Calculated properties

With hybrid DFT (HSE06), we obtain for cubic perovskite BaNpO3 an average volume per atom of 17 Å^3/atom.
Calculations on Ca2ZrBiO6 (space group P2_1/c) with DFT (r2SCAN) yield an average volume per atom of 14 Å^3/atom.
Calculations on Sr4As2ClBr (space group P-1) (pressure: 3 GPa) with hybrid DFT (HSE06) yield an average volume per atom of 30 Å^3/atom.
Calculations on Sn2Cd2Se3Te (space group C2/m) with DFT (r2SCAN) yield an average volume per atom of 26 Å^3/atom.
With GFN1-xTB (tight binding), we obtain for GaAl3P2As2 (space group Amm2) ((010) plane strained biaxially by -0.8%) an average volume per atom of 22 Å^3/atom.
Calculations on Pt2NiAgCo8 (space group P2/m) (uniaxial strain ε = -2% along [010]) with DFT (r2SCAN) yield an average volume per atom of 12 Å^3/atom.
Calculations on Zn2HgS2Te (space group I-4m2) with hybrid DFT (HSE06) yield an average volume per atom of 25 Å^3/atom.
In the lab, unstrained MgTa2O6 (P42/mnm) shows a volume of 11.38 Å³/atom (diffraction). With DFT-PBEsol, we obtain for trirutile-type magnesium tantalate ((001) plane strained biaxially by -1.5%) an average volume per atom of 11 Å^3/atom.
Calculations on CaUO4 (calcium uranate) (space group R-3m) with DFT-PBEsol yield an average volume per atom of 13 Å^3/atom.
Experimentally, Bi2Se3 (R-3m) has a volume of 28.38 Å³/atom (diffraction). Calculations on α-bismuth selenide with r2SCAN+D3(BJ) yield an average volume per atom of 29 Å^3/atom.
Calculations on Rh4NiPtZn6 (space group I4/mmm) with DFT-PBEsol yield an average volume per atom of 13 Å^3/atom.
In experiments on TaAl3 (I4/mmm), the volume is 15.75 Å³/atom (293 K, diffraction). With DFT-PBEsol, we obtain for D022 tantalum trialuminide an average volume per atom of 16 Å^3/atom.
With PET-OMat-S (machine-learned potential), we obtain for MgCu2SiS2TeSe (space group P1) an average volume per atom of 22 Å^3/atom.
Calculations on Zr4GaSi (space group I422) with PET-OMAD-S (machine-learned potential) yield an average volume per atom of 19 Å^3/atom.
With DFT (r2SCAN), we obtain for Mg5S4Te (space group I-4) an average volume per atom of 24 Å^3/atom.
In the lab, C8H12N4 (P-1) shows a volume of 9.86 Å³/atom (183 K, diffraction). With HSE06+D3, we obtain for C8H12N4 (space group P-1) an average volume per atom of 9 Å^3/atom.
Calculations on Hf3Ta4TiSi4 (space group Amm2) ((001) plane strained biaxially by +2%) with DFT-PBEsol yield an average volume per atom of 17 Å^3/atom.
With CHGNet 0.3.0 (machine-learned potential), we obtain for Fe5Co2Pt (space group R3m) ((0001) plane strained biaxially by +1.5%) an average volume per atom of 12 Å^3/atom.
Calculations on Pb2Cd2SeTe3 (space group I4/mmm) with DFT-PBEsol yield an average volume per atom of 29 Å^3/atom.
When As4S3 (Pnma) is measured, the volume is 26.08 Å³/atom (diffraction). Calculations on dimorphite (tetraarsenic trisulfide) with r2SCAN+D3(BJ) yield an average volume per atom of 26 Å^3/atom.
With SevenNet-l3i5 (machine-learned potential), we obtain for BaPbSn2O6 (space group Pmm2) (-3% biaxial strain in the (010) plane) an average volume per atom of 14 Å^3/atom.
Calculations on Nb6MoRu (space group I4/mmm) with DFT-PBEsol yield an average volume per atom of 17 Å^3/atom.
As measured, NbS (P63/mmc) at ambient pressure has a volume of 15.42 Å³/atom (diffraction). With MS2, we obtain for NiAs-type niobium monosulfide (pressure: 7.5 GPa) an average volume per atom of 15 Å^3/atom.
Calculations on Ag2AuCu5 (space group Immm) with MACE-MPA-0 (machine-learned potential) yield an average volume per atom of 14 Å^3/atom.
Calculations on Hf2S2SeTe (space group Cm) (Cm-ordered, unlike-pair fraction 30%) with r2SCAN+rVV10 yield an average volume per atom of 26 Å^3/atom.
With DFT-PBEsol, we obtain for Au3SbO6 (space group Cmmm) an average volume per atom of 13 Å^3/atom.
As measured, MgSiO3 (Pnma) has a volume of 8.13 Å³/atom (diffraction). With rigid-ion Morse (force field), we obtain for bridgmanite (magnesium metasilicate) (space group Pnma) an average volume per atom of 9 Å^3/atom.
As measured, unstrained RbPrSe2 (R-3m) has a volume of 32.34 Å³/atom (153 K, diffraction). With DFT-PBEsol, we obtain for RbPrSe2 (space group R-3m) ((10-10) plane strained biaxially by +1.6%) an average volume per atom of 32 Å^3/atom.
Calculations on HfScIr2 (space group P4_2/mmc) with DFT (r2SCAN) yield an average volume per atom of 17 Å^3/atom.
Calculations on CaMg5GaSn (space group C2/c) with hybrid DFT (HSE06) yield an average volume per atom of 25 Å^3/atom.
Calculations on RuCo3GeSi3 (space group R3) with MACE-MPA-0 (machine-learned potential) yield an average volume per atom of 12 Å^3/atom.
When LaSb (Fm-3m) is measured, the volume is 34.17 Å³/atom (diffraction). With vdW-DF-cx, we obtain for CsCl-type lanthanum antimonide (space group Pm-3m) an average volume per atom of 30 Å^3/atom.